Simulation summary

We ran BEEF-vdW, under hydrostatic pressure on tetragonal spinel Mn$_3$O$_4$ and found that its bulk modulus B$_0$ is 105 GPa. As measured, it has a bulk modulus of 137.4 GPa.

We ran rev-vdW-DF2 on CoFe2O4 (Imma) and found that its cell length a is 5.900 Å, its cell length b is 5.807 Å and its length of lattice vector c is 8.307 Å.

We ran HSEsol on BiTeCl (P63mc) and found that its calculated E$_g$ (direct) is 1.86 eV. Experiment gives it a band gap of 0.7 eV (polar hexagonal layered, optical spectroscopy).

When orthorhombic Ba1 F4 Ni1 (Cmc2$_1$) is calculated with RPBE, the ion-clamped dielectric constant is 2.82.

When zinc-blende InP (F-43m) is calculated with BEEF-vdW, the ν$_{TO}$(Γ) is 283 1/cm. When it is measured, the zone-centre TO phonon is 307 cm⁻¹ (zincblende, 298 K).

When cubic Laves phase NdPt$_2$ is calculated with r²SCAN, the atomic volume is 19.4 A^3/atom. In the lab, NdPt2 (Fd-3m) shows a volume of 18.98 Å³/atom (diffraction).

When jadarite NaLiHSiB$_3$O$_8$ is calculated with r2SCAN+rVV10, the elastic modulus C$_{33}$ is 134 GPa, the elastic modulus C$_{44}$ is 35.8 GPa and the elastic modulus C$_{66}$ is 31.2 GPa.

We ran vdW-DF-cx on KPb2Cl5 (P21/c) (remark: it relaxed far from the starting structure) and found that its cell length a is 8.829 Å, its cell length b is 7.862 Å, its length of lattice vector c is 12.416 Å and its β is 90.03 deg.